First-principles data

cubic F1 Li6 O5 P1 (F-43m) / r²SCAN+D4 (remark: doubtful) / orientationally averaged effective hole mass (harmonic average): 4.411 m_0
cubic platinum (Fm-3m) / GFN1-xTB (tight binding) / mean atomic volume: 17 Å³/atom; vs experiment: volume = 15.08 Å³/atom (diffraction)
tetragonal Ag1 Cu2 Pt1 (P4mm) / optB86b-vdW / mean atomic volume: 14 Å³/atom
tetragonal As1 Cs1 Sr1 (P4/nmm) / DFT (r2SCAN) / lowest zone-centre optic mode frequency (negative when imaginary): 30.92 cm-1